First-principles data

At the MS2 level, rhombohedral LaFeCrO₄ [R3m] (lattice parameters set to LuFeCrO₄ values) shows a magnetic moment of 0.71 μB/atom.
According to PBE, tetragonal CaCdO₂ [P4/mmm] has a mean atomic volume of 13.8 Å3/atom.
At the PBEsol level, Zn4ZrP2Sb2 [P4/mmm] shows a density ρ of 5.742 g/cm³, a mean nearest-neighbor separation of 2.507 Å, an a-axis length of 4.046 Å, a unit-cell edge length c of 11.62 Å and a mean distance between the Sb site and its first-shell neighbors of 2.805 Å.
At the PET-OMat-S (machine-learned potential) level, ZrTiGe2 [Pmn21] shows a minimum optical phonon frequency ω_min at the Γ point (imaginary modes negative) of 100.9 1/cm.
At the PBE level, a freestanding sheet of SnSeTe shows a mean nearest-neighbor separation of 2.834 Å, a height difference Δz between the highest and lowest atoms of 3.398 Å, an a-axis length of 3.983 Å and a mean distance d_avg of the 6 nearest atoms from the Sn site of 2.861 Å.
At the PBEsol level, hexagonal mercury(II) sulfide [P6₃mc] (uniaxial strain ∥ [11-20]: -1%) shows an average lateral strain of 0.351 %.
At the r2SCAN level, tetragonal BaLiAgGeSe₄ [I-4] (uniaxially strained by +3% along [001], zero transverse strain) (remark: without LO-TO splitting) shows a highest Γ-point phonon frequency of 300 1/cm.
According to HSE06, monoclinic TiPtS₂Se₂ [P2/m] (remark: doubtful: the step to a band edge, which was taken from another method's bands, may not hold here) has a calculated band-gap energy of 0.67 eV.
At the PBE level, CrVPt2Cd2 [Cm] shows a density ρ of 9.916 g/cm³, a mean nearest-neighbor separation of 2.661 Å, an a-axis length of 7.703 Å, a unit-cell parameter b of 4.386 Å, a unit-cell edge length c of 7.606 Å and a lattice parameter β (conventional cell) of 110.6 °.
According to PW91, rhombohedral elemental bismuth (under 6 GPa) (remark: doubtful) has a near-Fermi-level density of states (DOS, window half-width ≈ 0.2 eV) of 0.070 states/eV per atom, a direction-averaged ω_p of 3.381 eV, an ab-plane unscreened plasma frequency of 3.833 eV, an orientation-averaged ρλ product of 45.88 10⁻¹⁶ Ω m², a product of resistivity and electron mean free path in the ab plane of 36.80 10⁻¹⁶ Ω m² and a ρλ product along [001] of 90.57 10⁻¹⁶ Ω m².
At the vdW-DF-cx level, PdNiGe2 [P21/m] shows a mean atomic volume of 14.9 Å3/atom.
At the HSE06@PBE level, SbAlO3 [P4mm] (at 2 GPa) shows a calculated direct band gap of 2.953 eV.
At the r2SCAN level, a freestanding sheet of SnZnPCl (remark: doubtful) shows a CBM depth below vacuum of 4.33 eV.
At the PBEsol level, rhombohedral Li₈HfO₆ [R-3] (remark: without LO-TO splitting) shows a highest Γ-point phonon frequency of 679 1/cm.
According to vdW-DF-cx, a freestanding sheet of VPt₂S₆ has a work function φ of 5.77 eV.
At the PBE+D3(BJ) level, ZnIn2S4 [P63mc] (-2% uniaxial strain along [1-100]) shows an a-axis length of 3.833 Å, a unit-cell edge length c of 24.47 Å, a density ρ of 4.454 g/cm³, a mean nearest-neighbor separation of 2.438 Å, a shortest center-to-vertex distance in the S coordination polyhedron of 2.291 Å and a longest center-to-vertex distance in the S coordination polyhedron of 2.718 Å. Measurements on unstrained ZnIn2S4 ((III)a layered polytype, R3m) find a density of 4.42 g/cm³. Measurements on unstrained ZnIn2S4 (polytype IIb, P63mc) find a = 3.85, c = 24.68 Å (300 K).
At the PET-OMat-S (machine-learned potential) level, monoclinic In₆Al₂N₇As [Cm] shows a mean atomic volume of 15.9 Å3/atom.
According to PET-OMat-S (machine-learned potential), monoclinic HfSnO₄ [P2₁/m] (-1% biaxial strain parallel to (010)) has an energy relative to the unstrained structure of 1.898 meV/atom and a mean in-plane stress (negative in compression) of -2.578 GPa.
At the PBE0 level, tetragonal RbMnSb [P4/nmm] (+3% biaxial strain parallel to (001)) shows a calculated band-gap energy of 2.41 eV.
According to WC, monoclinic ZrO2 [P21/c] has a mean atomic volume of 11.7 Å3/atom. As measured, it has a volume of 11.88 Å³/atom (diffraction).
At the r2SCAN level, monoclinic Li₂MnO₂F [Cc] (+2% biaxial strain parallel to (001), zero out-of-plane strain) shows a magnetic moment of 0.67 μB/atom.
At the LDA level, tetragonal In₂AlAs₃ [I-4m2] shows a mean atomic volume of 26.0 Å3/atom.
At the PBE level, SrHg2Si2 [Imm2] (+2.4% biaxial strain in the (001) plane, other dimensions held) shows a mean nearest-neighbor separation of 2.744 Å, a shortest center-to-vertex distance in the Si coordination polyhedron of 2.476 Å and a longest center-to-vertex distance in the Si coordination polyhedron of 2.820 Å.
According to PET-OMat-S (machine-learned potential), trigonal TiNbW₂Co₈ [P3m1] (+2.25% biaxial strain parallel to (11-20)) has a mean atomic volume of 12.6 Å3/atom.
At the PBE+D3 level, zinc-blende indium monoantimonide shows a mean atomic volume of 35.3 Å3/atom. In experiments on it, the volume is 33.98 Å³/atom (diffraction).
At the PBE level, Ta8C3N5 [Pmm2] (Pmm2 order with 46% unlike pairs) shows a formation energy per atom of -0.80 eV atom⁻¹.
At the HSE06 level, a freestanding sheet of iron dibromide (+2% in-plane biaxial strain) shows a magnetic moment of 1.33 μB/atom.
At the PBE level, zinc-blende beryllium telluride shows a calculated band-gap energy of 2.03 eV. Measurements on it find a band gap of 2.8 eV (zinc blende, 300 K, indirect, optical reflection).
At the LDA level, rhombohedral Si₅Ge₃Sn₂ [R3m] shows a near-Fermi-level density of states (DOS, window half-width ≈ 0.2 eV) of 0.038 states/eV per atom.
According to SevenNet-0 (machine-learned potential), trigonal Cu₂Pt₃ [P-3m1] has a formation energy per atom of 0.09 eV atom⁻¹.
According to PBE, HfZr3C2N2 [Cm] (+0.75% biaxial strain in the (100) plane) has a longest center-to-vertex distance in the Zr coordination polyhedron of 2.363 Å and a (100) out-of-plane strain of -0.449 %.
At the PBEsol+D3(BJ) level, CdInGaTe4 [P222] shows a mean atomic volume of 31.4 Å3/atom.